SrTe6Zr, isolated sheet, under an in-plane biaxial strain of +0.75% | DFT-PBEsol | average nearest-neighbor distance 3.078 Å | thickness excluding van der Waals radii 9.104 Å | smallest first-neighbour distance of zirconium 2.948 Å | d_max from Zr to its first coordination shell 3.197 Å
MoSe2Te2Ti, isolated sheet | HSE03 | theoretical VBM–CBM gap 0.00 eV
cubic zirconium carbide, uniaxial [001] strain of +3% | RPBE | density of electronic states g(E) within roughly 0.2 eV on either side of the Fermi level 0.155 states/eV per atom | average Fermi velocity 5.506 10⁵ m/s | total energy per atom referenced to zero strain 13.48 meV atom⁻¹ | uniaxial normal stress (compression negative) 10.54 GPa
lithium orthovanadate (space group #31) | DFT-PBE | lattice parameter a 6.349 Å | length of lattice vector b 5.473 Å | lattice parameter c 5.003 Å | volumetric mass density 2.594 g/cm³ | average nearest-neighbor distance 1.821 Å [experiment: a = 6.336, b = 5.456, c = 4.96 Å (powder X-ray diffraction, on the paper's own axes)]
γ-magnesium orthosilicate | DFT-PBEsol | mean atomic volume 9.4 Å3/atom [experiment: volume 9.36 Å³/atom (diffraction)]
AgAl3Cu (space group #156) | PET-OMat-S (machine-learned potential) | VRH shear modulus G 20.47 GPa | Hill-averaged Young's modulus 57.01 GPa | elastic constant C11 130.6 GPa | elastic constant C12 81.62 GPa | elastic constant C13 56.37 GPa | elastic constant C33 143.9 GPa
aluminum tantalate (space group #30) | hybrid DFT (HSE06) | theoretical minimum vertical band gap 5.514 eV
SbCrO3 (space group P4mm), at 6 GPa | DFT-PBE (remark: doubtful) | density of electronic states g(E) within roughly 0.2 eV on either side of the Fermi level 0.111 states/eV per atom | spin polarization near the Fermi level 81.79 %
MoTi (space group #65), uniaxial [010] strain of -2.4% | SevenNet-l3i5 (machine-learned potential) | mean atomic volume 16.0 Å3/atom
CuFeSeTe (space group #25) | DFT-PBE | maximum spin magnetic moment on a single atom 3.072 Bohr magnetons
Fe3HoSi7 (space group #167) | DFT-PBE | mean atomic volume 13.5 Å3/atom
NbO6SnSr2 (space group #225) | DFT (r2SCAN) | theoretical VBM–CBM gap 0.00 eV